Calculated properties

According to r2SCAN meta-GGA, Gd3InSi (I4/mcm) has a G-modulus of 36 GPa and a Young's modulus E of 90 GPa.
According to r2SCAN+rVV10, CuInGeSe4 (I-4) has a G-modulus of 20 GPa and a Young's modulus E of 52 GPa.
According to r2SCAN meta-GGA, Sr2Pt4P3 (I-4m2) has a G-modulus of 36 GPa and a Young's modulus E of 99 GPa.
At the r2SCAN meta-GGA level, SmSF (P4/nmm) shows a G-modulus of 58 GPa and a Young's modulus E of 149 GPa.
At the r2SCAN meta-GGA level, Pt2Al (Pnma) shows a G-modulus of 65 GPa and a Young's modulus E of 178 GPa.
At the r2SCAN meta-GGA level, Hf3Co8Cu (Cmcm) shows a G-modulus of 66 GPa and a Young's modulus E of 176 GPa.
At the r2SCAN meta-GGA level, TlSnS3 (P-1) shows a G-modulus of 8 GPa and a Young's modulus E of 22 GPa.
At the r2SCAN+rVV10 level, Ba3CaNb2O9 (P-3m1) shows a G-modulus of 82 GPa and a Young's modulus E of 204 GPa.
At the r2SCAN meta-GGA level, CuHgInTe3 (I-42d) shows a G-modulus of 18 GPa and a Young's modulus E of 49 GPa.
At the r2SCAN meta-GGA level, VSi2 (vanadium disilicide) (Cmcm) shows a G-modulus of 110 GPa and a Young's modulus E of 269 GPa. In experiments on VSi2 (P6222), the shear modulus is 142 GPa and the Young's modulus is 342.6 GPa (single crystal, Hill average of measured single-crystal elastic constants).
At the r2SCAN meta-GGA level, Sc3ZnGa2 (Cmcm) shows a G-modulus of 52 GPa and a Young's modulus E of 128 GPa.
At the r2SCAN meta-GGA level, NaSr2Ge3O8(OH) (P-1) shows a G-modulus of 31 GPa and a Young's modulus E of 81 GPa.
At the r2SCAN+rVV10 level, TbBr (terbium monobromide) (R-3m) shows a G-modulus of 17 GPa and a Young's modulus E of 42 GPa.
At the r2SCAN meta-GGA level, Ba3Lu2O7 (I4/mmm) shows a G-modulus of 56 GPa and a Young's modulus E of 142 GPa.
At the r2SCAN meta-GGA level, WIr2Zn (P4/mmm) shows a G-modulus of 144 GPa and a Young's modulus E of 367 GPa.
According to r2SCAN meta-GGA, AgGa7Si8O28 (P1) has a G-modulus of 64 GPa and a Young's modulus E of 164 GPa.